Simulation summary

At the PET-OMAD-S (machine-learned potential) level, wurtzite CuI (P63mc) shows a C44 of 13.32 GPa, a ν$_{H}$ of 0.356, a longitudinal acoustic velocity (polycrystalline average) of 3.399 km s⁻¹, a v$_{t}$ (polycrystal) of 1.609 km s⁻¹ and a Debye temperature from elastic constants of 181.0 K. Experimentally, CuI (F-43m) has a Debye temperature of 180 K. Experimentally, CuI (zincblende, F-43m) has a longitudinal speed of sound of 2.797 km/s (single crystal, 300 K, Hill average of single-crystal constants, ultrasonic pulse).
According to GGA-PBEsol, L12 Al$_{3}$Sc (external pressure of 15 GPa) has a C44 of 116.8 GPa, a ν$_{H}$ of 0.209, a longitudinal acoustic velocity (polycrystalline average) of 9.101 km s⁻¹, a v$_{t}$ (polycrystal) of 5.518 km s⁻¹ and a Debye temperature from elastic constants of 738.1 K. Experiment gives Al3Sc (Pm-3m) at ambient pressure a Poisson's ratio of 0.201.
At the PET-OMAD-S (machine-learned potential) level, InN$_{2}$Sc (R3m, rhombohedral) shows a C44 of 35.07 GPa, a ν$_{H}$ of 0.349, a longitudinal acoustic velocity (polycrystalline average) of 6.128 km s⁻¹, a v$_{t}$ (polycrystal) of 2.949 km s⁻¹ and a Debye temperature from elastic constants of 401.8 K.
According to PET-MAD-S 1.6 (machine-learned potential), TaWC (P3m1) has a C44 of 111.5 GPa, a ν$_{H}$ of 0.307, a longitudinal acoustic velocity (polycrystalline average) of 5.394 km s⁻¹, a v$_{t}$ (polycrystal) of 2.846 km s⁻¹ and a Debye temperature from elastic constants of 401.9 K.
At the GGA-PBEsol level, wurtzite HgS shows a C44 of 13.19 GPa, a ν$_{H}$ of 0.379, a longitudinal acoustic velocity (polycrystalline average) of 3.264 km s⁻¹, a v$_{t}$ (polycrystal) of 1.440 km s⁻¹ and a Debye temperature from elastic constants of 164.3 K. When HgS (cinnabar, P3121) is measured, the longitudinal speed of sound is 2.4 km/s and the transverse speed of sound is 1.27 km/s. When HgS (phase not stated) is measured, the Debye temperature is 152 K (calorimetric, extrapolated to 0 K).
According to PET-OMat-S (machine-learned potential), Al$_{2}$As$_{2}$InN (I$\bar{4}$m2, tetragonal) has a C44 of 41.95 GPa, a ν$_{H}$ of 0.306, a Vickers hardness (empirical model) of 5.409 GPa, a longitudinal acoustic velocity (polycrystalline average) of 5.231 km s⁻¹, a v$_{t}$ (polycrystal) of 2.767 km s⁻¹ and a Debye temperature from elastic constants of 341.1 K.
According to PET-OMAD-S (machine-learned potential), CuMo$_{2}$Ru (P4mm, tetragonal) has a C44 of 46.68 GPa, a ν$_{H}$ of 0.403, a longitudinal acoustic velocity (polycrystalline average) of 5.523 km s⁻¹, a v$_{t}$ (polycrystal) of 2.229 km s⁻¹ and a Debye temperature from elastic constants of 312.2 K.
At the AM05 level, Pt (Fm-3m) shows a C44 of 81.11 GPa, an isotropically averaged Drude plasma energy of 8.933 eV, a directionally averaged resistivity–mean free path product of 3.412 10⁻¹⁶ Ω m², a ν$_{H}$ of 0.390, a longitudinal acoustic velocity (polycrystalline average) of 4.209 km s⁻¹ and a v$_{t}$ (polycrystal) of 1.785 km s⁻¹. In experiments on it, the C44 is 76.5 GPa (single crystal, 300 K), the plasma energy is 6.6 eV (300 K, infrared Drude fit), the Poisson's ratio is 0.39 (fcc, 293 K), the longitudinal speed of sound is 3.96 km/s (polycrystal, 293 K) and the transverse speed of sound is 1730 m/s (293 K).
According to PET-OMAD-S (machine-learned potential), TaHfC2 (R-3m) has a C44 of 211.1 GPa, a ν$_{H}$ of 0.238, a longitudinal acoustic velocity (polycrystalline average) of 5.985 km s⁻¹, a v$_{t}$ (polycrystal) of 3.511 km s⁻¹ and a Debye temperature from elastic constants of 513.3 K.
At the GGA-PBEsol level, AlHSiSr (P3m1, trigonal) shows a C44 of 44.74 GPa, a ν$_{H}$ of 0.186, a longitudinal acoustic velocity (polycrystalline average) of 5.891 km s⁻¹, a v$_{t}$ (polycrystal) of 3.659 km s⁻¹ and a Debye temperature from elastic constants of 455.2 K.
At the GGA-PBEsol level, fluorite-type H$_{2}$Sc (Fm$\bar{3}$m, cubic) shows a C44 of 82.48 GPa, a ν$_{H}$ of 0.234, a longitudinal acoustic velocity (polycrystalline average) of 8.066 km s⁻¹, a v$_{t}$ (polycrystal) of 4.753 km s⁻¹ and a Debye temperature from elastic constants of 759.4 K.
According to GGA-PBE, Li (Im-3m) (at 3 GPa) has a C44 of 12.54 GPa and a ν$_{H}$ of 0.409. As measured, Li (bcc, Im-3m) at ambient pressure has a C44 of 8.89 GPa (single crystal, 298 K) and a Poisson's ratio of 0.36 (298 K).
According to PET-OMat-S (machine-learned potential), TiAgGa2 (P-6m2) has a C44 of 65.51 GPa, a ν$_{H}$ of 0.267, a longitudinal acoustic velocity (polycrystalline average) of 4.736 km s⁻¹, a v$_{t}$ (polycrystal) of 2.669 km s⁻¹ and a Debye temperature from elastic constants of 345.0 K.
According to EAM (force field), AlCu$_{2}$Ti (P4mm, tetragonal) has a C44 of 57.22 GPa, a ν$_{H}$ of 0.366, a longitudinal acoustic velocity (polycrystalline average) of 4.584 km s⁻¹, a v$_{t}$ (polycrystal) of 2.110 km s⁻¹ and a Debye temperature from elastic constants of 288.9 K.
At the MACE-MPA-0 (machine-learned potential) level, ZnSiO3 (R-3c) shows a C44 of 24.59 GPa, a ν$_{H}$ of 0.345, a longitudinal acoustic velocity (polycrystalline average) of 6.089 km s⁻¹, a v$_{t}$ (polycrystal) of 2.959 km s⁻¹ and a Debye temperature from elastic constants of 442.1 K.
According to PET-OMat-S (machine-learned potential), GaNbRhRu (P4mm, tetragonal) has a C44 of 80.59 GPa, a ν$_{H}$ of 0.374, a longitudinal acoustic velocity (polycrystalline average) of 5.240 km s⁻¹, a v$_{t}$ (polycrystal) of 2.349 km s⁻¹ and a Debye temperature from elastic constants of 319.4 K.
At the PET-MAD-S 1.6 (machine-learned potential) level, C$_{2}$NbTa$_{3}$ (P3m1, trigonal) shows a C44 of 80.74 GPa, a ν$_{H}$ of 0.306, a longitudinal acoustic velocity (polycrystalline average) of 5.394 km s⁻¹, a v$_{t}$ (polycrystal) of 2.851 km s⁻¹ and a Debye temperature from elastic constants of 394.8 K.
At the PET-OMAD-S (machine-learned potential) level, GeMgS$_{3}$ (R$\bar{3}$, rhombohedral) shows a C44 of 28.66 GPa, a ν$_{H}$ of 0.313, a longitudinal acoustic velocity (polycrystalline average) of 5.886 km s⁻¹, a v$_{t}$ (polycrystal) of 3.070 km s⁻¹ and a Debye temperature from elastic constants of 385.0 K.
At the EAM (force field) level, AgNi (I4$_{1}$/amd, tetragonal) shows a C44 of 49.87 GPa and a ν$_{H}$ of 0.403.
At the GGA-PBE level, rock-salt CTa (Fm$\bar{3}$m, cubic) shows a C44 of 178.7 GPa, a ν$_{H}$ of 0.226, a longitudinal acoustic velocity (polycrystalline average) of 6.582 km s⁻¹, a v$_{t}$ (polycrystal) of 3.916 km s⁻¹ and a Debye temperature from elastic constants of 576.4 K. Experimentally, CTa (Fm-3m) has a C44 of 190 GPa (B1, single crystal, neutron data), a Poisson's ratio of 0.24 (face centered cubic) and a Debye temperature of 573 K (from elastic constants, per gram-atom basis, average or preferred value).
At the SevenNet-l3i5 (machine-learned potential) level, Co$_{2}$RhTa (P4/mmm, tetragonal) shows a C44 of 82.12 GPa, a ν$_{H}$ of 0.376, a longitudinal acoustic velocity (polycrystalline average) of 4.821 km s⁻¹, a v$_{t}$ (polycrystal) of 2.151 km s⁻¹ and a Debye temperature from elastic constants of 306.5 K.
According to GGA-PBE, B2 GaRu (Pm$\bar{3}$m, cubic) has a C44 of 109.4 GPa, an isotropically averaged Drude plasma energy of 7.308 eV, a directionally averaged resistivity–mean free path product of 5.830 10⁻¹⁶ Ω m², a ν$_{H}$ of 0.304, a longitudinal acoustic velocity (polycrystalline average) of 5.652 km s⁻¹ and a v$_{t}$ (polycrystal) of 2.997 km s⁻¹.
According to GGA-PBEsol, zinc-blende FeN (F$\bar{4}$3m, cubic) has a C44 of 109.6 GPa, a ν$_{H}$ of 0.381, a longitudinal acoustic velocity (polycrystalline average) of 8.013 km s⁻¹, a v$_{t}$ (polycrystal) of 3.513 km s⁻¹ and a Debye temperature from elastic constants of 564.0 K.
According to PET-OMAD-S (machine-learned potential), AlBaHSi (P3m1, trigonal) has a C44 of 41.19 GPa, a largest normal-mode wavenumber at the simulation cell's Brillouin-zone center of 1216 cm-1, a ν$_{H}$ of 0.200, a longitudinal acoustic velocity (polycrystalline average) of 4.987 km s⁻¹, a v$_{t}$ (polycrystal) of 3.053 km s⁻¹ and a Debye temperature from elastic constants of 367.5 K.